Computed values

WCs2O2S2 (space group C2/c) by DD-r2SCANH -> calculated electronic band gap 5.3 eV
CoYC2 (space group Amm2) by DFT (PBEsol) -> calculated electronic band gap 0.0 eV
barium selenate (BaSeO4) (space group I41/amd), same cell size and shape as SrSeO4 by HISS+SOC -> calculated electronic band gap 7.6 eV
In4TeSe2S (space group Pm) by DFT-LDA -> calculated electronic band gap 0.3 eV
SnSiO4 (space group Cmmm), +2% [001] uniaxial strain by HSE06 hybrid DFT -> calculated electronic band gap 4.0 eV
tetragonal yttrium orthoniobate by HSE12s -> calculated electronic band gap 5.7 eV [observed: YNbO4 (monoclinic fergusonite, C2/c): band gap 4.55 eV (powder, UV-vis diffuse reflectance)]
HfSH2 (space group R3m) by HSE12s -> calculated electronic band gap 1.0 eV
PbSiS2Se2 (space group C2) by HSE06 hybrid DFT -> calculated electronic band gap 1.5 eV
Ti4WRu3 (space group P4/mmm) by AM05 -> calculated electronic band gap 0.0 eV
CuCoRuW (space group Pmmm) by MS-B86bl -> calculated electronic band gap 0.0 eV
GeTiO4 (space group Cmmm) by CAM-B3LYP -> calculated electronic band gap 6.0 eV
calcium monotelluride (CaTe) (space group P63/mmc) by PBEsol+SOC -> calculated electronic band gap 1.2 eV [observed: CaTe (Fm-3m): optical gap 4.1 eV]
Pt2YGe2 (space group I4/mmm) by HSE06 hybrid DFT -> calculated electronic band gap 0.0 eV
CuAg2SbO4 (space group P1) by GAM -> calculated electronic band gap 0.0 eV
InScN2 (space group R-3m), (0001) biaxial strain, ε = -1.5% by HSE06 hybrid DFT -> calculated electronic band gap 2.0 eV
caesium bismuth bromide perovskite by evGW0@r2SCAN -> calculated electronic band gap 4.4 eV [observed: band gap 2.59 eV (undoped)]
Zn2BeHgS2Se2 (space group P2), applied [001]–[010] shear of +3% by HSE06 hybrid DFT -> calculated electronic band gap 2.1 eV
AlNi4Sc (space group Cmmm) by HSE12s -> calculated electronic band gap 0.0 eV
Y4MgSe7 (space group Cm) by evGW0@PBEsol -> calculated electronic band gap 1.6 eV
InAl4As2Sb3 (space group Cm) by HSE06 hybrid DFT -> calculated electronic band gap 1.5 eV
ZrRb2ClI3Br2 (space group Cm), +1% [001] uniaxial strain by HISS -> calculated electronic band gap 3.3 eV
AgInS2O8 (space group C2/m) by DFT (PBEsol) -> calculated electronic band gap 2.1 eV
Mo2TiSi3 (space group Amm2) by DFT (PBEsol) -> calculated electronic band gap 0.0 eV
PbB2ZrS6 (space group R-3) by DFT (PBEsol) -> calculated electronic band gap 1.0 eV